tetragonal CuO (P42/mnm); HSE06; calculated band gap 0.00 eV
orthorhombic NiCu (Fdd2); LAK (remark: doubtful: it includes the strain energy of another functional's geometry); energy relative to the P-6m2 order -10.61 meV/atom
orthorhombic CdHg2Te3 (Imm2), -3% equibiaxial strain in (010), other strain components zero; PBEsol; energy relative to the unstrained cell 20.18 meV/atom; mean in-plane stress, positive in tension -3.264 GPa
TaMoCo6 (P4/mmm), at 5 GPa; EAM (force field); volume 12.0 Å³/atom
tetragonal CsAgO (I4/mmm); PBEsol; lattice constant a 10.13 Å; lattice constant c 6.146 Å; density 5.407 g/cm³; mean distance to the nearest neighbour 2.338 Å [lab value: a = 10.243, c = 6.168 Å (diffraction); CsAgO (KAgO type, I-4): density = 5.26 g/cm³ (X-ray density)]
tetragonal TiCrC2 (P4/mmm); r2SCAN+rVV10 (remark: doubtful); lowest optical phonon at the zone centre (negative if imaginary) 221.1 cm⁻¹
V3WSi8 (Immm); MACE-MPA-0 (machine-learned potential) (remark: without LO-TO splitting); highest zone-center phonon 378 cm-1
cubic Hf4Co7Ge6 (Im-3m); PBE; volume 14.2 Å³/atom
monoclinic CdMnTe2 (Cm), [100]–[010] shear strain: +2.25%; PBEsol (remark: doubtful); electron effective mass 1.22 m_e
hexagonal MoB2 (P63/mmc); SevenNet-0 (machine-learned potential); formation energy -0.52 eV/atom [lab value: MoB2 (phase not stated): formation enthalpy = -0.332 eV/atom (298 K)]
trigonal Cu2AlGaO4 (P-3m1); HSE06; calculated band gap 2.10 eV [lab value: CuAl0.5Ga0.5O2 (alloy, R-3m): band gap = 2.84 eV (optical absorption)]
tetragonal LiLaVO4 (P4/nmm); PBE+U; formation energy -2.94 eV/atom